DFT results

formula & space group & case & expt. & functional & remark & result \\
\hline
tetragonal K2NaNi2F7 & I4/mmm, #139 & - & - & PBE+U & - & formation energy -2.69 eV per atom \\
cubic ScSn3As4 & Pm-3m, #221 & - & - & LDA & - & bulk modulus 81 GPa \\
tetragonal YHfRu2 & P4/mmm, #123 & -2.4% biaxial strain in the (001) plane & - & GGA-PBEsol & - & density of states within about 0.2 eV of the Fermi level 0.417 states/eV per atom; mean Fermi velocity 6.759 10⁵ m/s \\
rhombohedral Ge5Si9 & R3m, #160 & -1% biaxial strain in the (10-10) plane & - & PET-MAD-S 1.6 (machine-learned potential) & - & energy relative to the unstrained cell 2.251 meV/atom; mean in-plane stress, positive in tension -1.738 GPa \\
Cd2SSe & P4/mmm & - & - & LDA & - & shear modulus (Hill average) 36.89 GPa; Young's modulus (Hill average) 96.74 GPa; elastic constant C11 130.8 GPa; elastic constant C12 71.75 GPa; elastic constant C13 54.31 GPa; elastic constant C33 147.0 GPa \\
TeI & - & sheet, +1.5% biaxial strain in its plane & - & PBE+D3 & - & hole mass (harmonic mean over directions) 1.160 m_e \\
Al2AsBi & P3m1 & - & - & LDA & - & volume 26.6 Å³ per atom \\
LaYAl2O6 & Fm-3m & - & - & PW91 & - & electron effective mass 0.51 electron masses \\
orthorhombic Ta5MoC3N3 & Imm2, #44 & - & - & PET-OMat-S (machine-learned potential) & - & lowest optical phonon at the zone centre (negative if imaginary) 119.6 cm⁻¹ \\
Sr4PtO6 & R-3c & +2% uniaxial strain along [1-100] & - & HSE06@PBE & - & calculated band gap 3.93 eV \\
GaTe & - & 2D form & - & PET-OMat-S (machine-learned potential) & - & lowest optical phonon at the zone centre (negative if imaginary) 42.09 cm⁻¹ \\
trigonal MgBeO2 & P3m1, #156 & +1% uniaxial strain along [1-100] & - & HSE06@PBE & - & calculated band gap 6.28 eV \\
cubic La2FeAlO6 & Fm-3m, #225 & - & - & PBEsol+U & - & largest spin moment on one atom 3.901 μB \\
rhombohedral Si5CGe4 & R3m, #160 & +1% uniaxial strain along [1-100] & - & PET-OMAD-S (machine-learned potential) & - & volume 19.0 Å³ per atom \\
monoclinic Sn3CdO4 & Cm, #8 & on the lattice of Sn3GeO4 & - & rev-vdW-DF2 & - & hole mass (harmonic mean over directions) 1.206 m_e \\
4H-SnS2 & - & - & SnS2 (P-3m1): smallest direct gap = 2.88 eV (optical measurement) & HSE & - & calculated smallest direct gap 2.241 eV \\
orthorhombic Ag6ZnSn & Pmm2, #25 & -2.4% biaxial strain in the (100) plane & - & GGA-PBEsol & - & density of states within about 0.2 eV of the Fermi level 0.324 states/eV per atom; mean in-plane stress, positive in tension -4.923 GPa \\
orthorhombic CsCu2Br3 & Cmcm, #63 & -3.6% biaxial strain in the (001) plane & - & GGA-PBE & - & lowest optical phonon at the zone centre (negative if imaginary) -25.07 cm⁻¹; mean electronic relative permittivity 3.621; long-wavelength refractive index (mean over directions) 1.903 \\
cubic Co3S4 & Fd-3m, #227 & +0.75% uniaxial strain along [001] & - & MACE-MPA-0 (machine-learned potential) & - & energy relative to the unstrained cell 0.396 meV/atom; uniaxial stress, positive in tension 1.187 GPa \\
orthorhombic HfVTi2Si4 & Pmm2, #25 & - & - & PET-OMat-S (machine-learned potential) & - & formation energy -0.45 eV per atom \\
YAlGa2N4 & I-4 & - & - & HSE06@PBE & - & calculated smallest direct gap 3.707 eV \\
TiWIr2 & P4/mmm & - & - & MACE-MPA-0 (machine-learned potential) & - & volume 14.9 Å³ per atom \\
trigonal WMo2 & P-3m1, #164 & -0.5% biaxial strain in the (0001) plane & - & LDA+SOC & - & calculated band gap 0.00 eV \\
rhombohedral BaGeF6 & R-3m, #166 & +1.6% biaxial strain in the (0001) plane & - & WC & - & energy relative to the unstrained cell 2.276 meV/atom; mean in-plane stress, positive in tension 1.615 GPa \\
rhombohedral GeSi4 & R3m, #160 & - & - & GGA-PBEsol & - & electron effective mass 0.26 electron masses \\
rhombohedral Li2TaNbO6 & R-3, #148 & -2.4% uniaxial strain along [0001] & - & GGA-PBEsol & - & lowest optical phonon at the zone centre (negative if imaginary) -94.46 cm⁻¹; mean electronic relative permittivity 5.908; long-wavelength refractive index (mean over directions) 2.431; birefringence (extraordinary less ordinary index) 0.071 \\
rhombohedral HfSiGe2 & R3m, #160 & - & - & LAK & doubtful: it includes the strain energy of another functional's geometry & formation energy 0.35 eV per atom \\
rhombohedral NbMoCSi & R3m, #160 & - & - & GGA-PBEsol & - & formation energy -0.31 eV per atom \\
monoclinic MgSbF5 & P2_1/c, #14 & - & - & PBE+D3 & - & calculated smallest direct gap 4.224 eV \\
cubic Sr2TiMnO6 & Fm-3m, #225 & +2.4% biaxial strain in the (001) plane, other dimensions held & - & LDA & doubtful & hole mass (harmonic mean over directions) 2.629 m_e; energy relative to the unstrained cell 17.53 meV/atom \\
monoclinic ScInGaN3 & C2/m, #12 & - & - & PET-OMat-S (machine-learned potential) & - & volume 11.5 Å³ per atom \\
cubic GeSiO4 & F-43m, #216 & - & - & GGA-PBEsol & doubtful & volume 18.9 Å³ per atom \\